Computed values

Task: estimate the r²SCAN result for Ca2TlN [Cmcm].
Answer: ΔEf -0.80 eV/atom

Task: estimate the r2SCAN+rVV10 result for LaPS₄ [P4₂/mnm].
Answer: ΔEf -1.28 eV/atom

Task: estimate the r²SCAN result for K₃O₁₂Sc₂V₃ [C2/c].
Answer: ΔEf -2.90 eV/atom

Task: estimate the r²SCAN result for GeNiSe [P2₁/c].
Answer: ΔEf -0.33 eV/atom

Q: What does r2SCAN+rVV10 give for AsBr₃Mg₃ [Pm3̄m]?
A: The ΔEf is -1.30 eV/atom.

Task: estimate the r2SCAN+rVV10 result for CuPt-ordered AsIn₂Sb [R3m].
Answer: ΔEf -0.25 eV/atom

Task: estimate the r²SCAN result for Br₄Tl₂Zn [P2₁].
Answer: ΔEf -1.03 eV/atom

Q: What does r2SCAN+rVV10 give for AuNaSe [Cmme]?
A: The ΔEf is -0.66 eV/atom.

Q: What does r2SCAN+rVV10 give for SnGeSe3 [Cmc21]?
A: The ΔEf is -0.30 eV/atom.

Q: What does r2SCAN+rVV10 give for S₂Sb [C2/m]?
A: The ΔEf is -0.24 eV/atom.

Q: What does r²SCAN give for CaGeLi [Pnma]?
A: The ΔEf is -0.53 eV/atom.

Q: What does r²SCAN give for LiBH4 [Pnma]?
A: The ΔEf is -0.37 eV/atom.
Experimentally, it has a formation enthalpy of -186.6 kJ/mol (298 K).

Task: estimate the r²SCAN result for FISn [P3m1].
Answer: ΔEf -1.34 eV/atom

Task: estimate the r2SCAN+rVV10 result for marcasite-type iron diselenide.
Answer: ΔEf -0.34 eV/atom
As measured, it has a formation enthalpy of -108.7 kJ/mol, or -0.3755 eV/atom (powder, 298.15 K, assessed thermochemical data).

Q: What does r²SCAN give for NaLaMgTeO6 [R3]?
A: The ΔEf is -2.40 eV/atom.

Q: What does HSE06 give for GeLi [I4₁/a]?
A: The ΔEf is -0.29 eV/atom.

Task: estimate the r²SCAN result for CHfInV [P6̄m2].
Answer: ΔEf -0.56 eV/atom

Task: estimate the r2SCAN+rVV10 result for Ra₂Te₄Zr [I4/mmm].
Answer: ΔEf -1.54 eV/atom

Task: estimate the r²SCAN result for TiCo2Rh [P4/mmm] (no spin).
Answer: ΔEf -0.25 eV/atom

Task: estimate the r2SCAN+rVV10 result for nitratine (NaNO3) [R-3c].
Answer: ΔEf -1.05 eV/atom
In experiments on it, the formation enthalpy is -466.5 kJ/mol (298 K).

Q: What does r2SCAN+rVV10 give for ILaO₄Sb₂ [P4/mmm]?
A: The ΔEf is -2.04 eV/atom.

Q: What does r2SCAN+rVV10 give for PRuSc [P6̄2m]?
A: The ΔEf is -1.30 eV/atom.

Q: What does r²SCAN give for Ge₃O₂₅P₆Si₂ [P3̄1c]?
A: The ΔEf is -2.33 eV/atom.

Task: estimate the r²SCAN result for LaPbSbTh [R3m].
Answer: ΔEf -0.99 eV/atom

Task: estimate the r²SCAN result for SrLaAu4 [Imm2].
Answer: ΔEf -0.83 eV/atom

Q: What does r2SCAN+rVV10 give for KLa2GeCl2 [P-3m1]?
A: The ΔEf is -1.81 eV/atom.

Task: estimate the r²SCAN result for ZrGeH [Cmcm].
Answer: ΔEf -0.47 eV/atom

Task: estimate the rev-vdW-DF2 result for alpha-zirconium nitride iodide.
Answer: ΔEf -1.51 eV/atom

Task: estimate the r2SCAN+rVV10 result for covellite cupric sulfide.
Answer: ΔEf -0.28 eV/atom
As measured, CuS (P63/mmc) has a formation enthalpy of -53.1 kJ/mol (covellite, 298.15 K).

Q: What does r²SCAN give for FNa₃Te [Pm3̄m]?
A: The ΔEf is -1.86 eV/atom.

Q: What does r²SCAN give for AuBa₂CdPb₆ [Cm]?
A: The ΔEf is -0.42 eV/atom.

Q: What does r²SCAN give for Th3Si(P2O7)4 [P1]?
A: The ΔEf is -2.83 eV/atom.